[MS1] TiSn2Se6 (space group C2/m, No. 12), (001)-plane biaxial strain: -1% (remark: doubtful: the gap is so narrow that the bands may be crossed or inverted): calculated min. direct gap = 0.545 eV
[SevenNet-l3i5 (machine-learned potential)] In2Al2P3Sb (space group Cm, No. 8): Debye temperature (elastic) = 311.1 K
[GGA-PBEsol] AlB2PAs2 (space group Imm2), +3.6% uniaxial strain along [010]: atomic volume = 16.0 A^3/atom
[LDA] TaTi3Sb2P2 (space group P3m1, No. 156), at the lattice parameters of ZrTi3Sb2P2: N(E) within ~0.2 eV of EF = 0.445 states/eV per atom
[rev-vdW-DF2] Ba4S3Te (space group Pmmm): calculated band gap Eg = 1.77 eV
[HSE] HfAl2 (space group P6/mmm, No. 191): calculated band gap Eg = 0.00 eV
[LDA] Zr2VMo (space group R-3m, No. 166): N(E) within ~0.4 eV of EF = 1.559 states/eV per atom, maximum spin magnetic moment on a single atom = 1.539 μB
[GGA-PBEsol] TaRh2Zn (space group I4/mmm): formation enthalpy = -0.59 eV per atom
[HSE] MgZnSi2P4 (space group Cm, No. 8): average nearest-neighbor distance around Mg (CN = 4) = 2.484 Å, average nearest-neighbor distance around Zn (CN = 4) = 2.402 Å
[r²SCAN] SrS3 (space group Pc, No. 7): static k value = 8.8
[r²SCAN] W4Cu3 (space group P6/mmm, No. 191): N(E) within ~0.2 eV of EF = 0.790 states/eV per atom
[GGA-PBEsol] AlNbO4 (space group I41md, No. 109): formation enthalpy = -2.89 eV per atom
[B3PW91] MgCd2PbSSe3 (space group Pm, No. 6): calculated band gap Eg = 1.54 eV
[GGA-PBEsol] Pd4AuAl (space group P-1, No. 2): calculated band gap Eg = 0.00 eV
[GGA-PBEsol] Rb2Hg2TeSe (space group C2/m, No. 12): mean electronic dielectric constant ε∞ = 5.093, mean long-wavelength refractive index = 2.257
[optB86b-vdW] HfTi2C2N (space group P3m1, No. 156) (remark: doubtful: it includes the strain energy of another functional's geometry): formation enthalpy = -1.33 eV per atom
[LDA] TiRuCu4 (space group F-43m, No. 216), at the lattice parameters of TiAgCu4: N(E) within ~0.2 eV of EF = 1.071 states/eV per atom
[optB88-vdW] Mo4Se5Te3 (space group P3m1, No. 156): formation enthalpy = -0.46 eV per atom
[PET-OMat-S (machine-learned potential)] rutile-type ZrO2 (space group P42/mnm, No. 136) (remark: without LO-TO splitting): highest Γ-point phonon frequency = 745 cm-1; vs observed: ZrO2 (monoclinic, P21/c): highest zone-centre phonon 757 cm⁻¹ (highest Raman-active mode, Raman spectroscopy)
[PET-MAD-S 1.6 (machine-learned potential)] TiNbSi2 (space group C2/m, No. 12): frequency of the lowest Γ-point optical mode (negative values denote imaginary frequencies) = -116.2 cm-1
[SOGGA] CrB-type ZrPd: frequency of the lowest Γ-point optical mode (negative values denote imaginary frequencies) = 108.4 cm-1
[OFR2] TaIr4Al5 (space group P4/mmm, No. 123): formation enthalpy = -0.82 eV per atom
[Stillinger-Weber (force field)] Cd8SeTe7 (space group P-42m, No. 111): bulk modulus = 44 GPa
[SevenNet-l3i5 (machine-learned potential)] SrRuIrS6 (space group P312, No. 149): frequency of the lowest Γ-point optical mode (negative values denote imaginary frequencies) = -46.77 cm-1
[HSE06+D3(BJ)] HfSn3SSe7 (space group P3m1, No. 156): atomic volume = 24.1 A^3/atom
[GGA-PBEsol] Mg3ZrTi2N6 (space group C2/m, No. 12) (remark: doubtful): static k value = 578.9
[WC] Ti3Li (space group P4/mmm, No. 123): N(E) within ~0.2 eV of EF = 1.206 states/eV per atom, average vF = 1.689 10⁵ m/s
[DD-PBE0] Hg2AsI2 (space group P-1), on the lattice of Hg2SbI2: calculated min. direct gap = 2.733 eV
[HSE] L12-ordered Au3Cu, (110)-plane biaxial strain: -2% (remark: doubtful: the k-mesh, or the interpolation on it, may be too coarse): N(E) within ~0.2 eV of EF = 0.252 states/eV per atom, average vF = 9.980 10⁵ m/s
[rigid-ion Morse (force field)] rock-salt ZnO (space group Fm-3m, No. 225), -0.5% axial strain in the [111] direction: atomic volume = 9.0 A^3/atom; vs observed: unstrained ZnO (P63mc): volume 11.90 Å³/atom (298 K, diffraction)
[HSEsol] CaSnPbTe3 (space group Imm2, No. 44) (remark: doubtful: it includes the strain energy of another functional's geometry): mixing enthalpy with respect to Immm CaPb2Te3 and Immm CaSn2Te3 = 1.568 meV per atom
[HSE] BaCu2HfSe4 (space group I222, No. 23): calculated band gap Eg = 2.16 eV